Calculated properties

* HgZnS2 [P3m1]: HSE06@PBE theoretical band gap 1.45 eV
* N2SnSr(100) slab [P4/nmm, No. 129], 8.0 Å film: GGA-PBEsol theoretical band gap 0.16 eV
* GaNbS2Se2 [Pm], sheet, 1 layer: HSE06 hybrid DFT theoretical band gap 0.00 eV
* ordered AlP0.5As0.5 [R3m, No. 160]: DFT-LDA theoretical band gap 1.29 eV
* monoclinic Ga2S3(010) slab, 9.6 Å film: HSE06@PBE theoretical band gap 2.97 eV; vs experiment: bulk Ga2S3 (Cc): band gap = 3.2 eV
* Al5PAs4 [Cm]: HSE06@PBE theoretical band gap 2.10 eV
* θ-Al2O3 [C2/m], (001) surface, 5.5 Å film: PBEsol+D3 theoretical band gap 2.90 eV; vs experiment: bulk Al2O3 (θ, C2/m): band gap = 7.4 eV
* Ni2InSb [Pmn21], (100) surface, 3.8 Å film: DFT-LDA theoretical band gap 0.00 eV
* LiMnO4P(100) slab [I-4, No. 82], 7.2 Å film: GGA-PBEsol theoretical band gap 1.66 eV
* ordered HgSe0.5Te0.5 [R3m, No. 160]: PBE+D3 theoretical band gap 0.00 eV
* AlInS3 [R3c, No. 161]: HSE06 hybrid DFT theoretical band gap 2.40 eV
* Al3GaP3As [Cm]: HSE06+D3(BJ) theoretical band gap 2.23 eV
* Hf2PtCu [P4/mmm], (110) surface, 7.0 Å film: RPBE theoretical band gap 0.00 eV
* Li3PSe4(100) slab [I-42m, No. 121], 8.9 Å film: HSE06 hybrid DFT theoretical band gap 2.13 eV
* ordered AlAs0.75Sb0.25 [Cm, No. 8]: r2SCAN meta-GGA theoretical band gap 1.32 eV
* hexagonal La2O3(0001) slab [P-3m1, No. 164], 12.1 Å film: WC theoretical band gap 4.00 eV; vs experiment: bulk La2O3 (P-3m1): band gap = 5.5 eV (optical edge)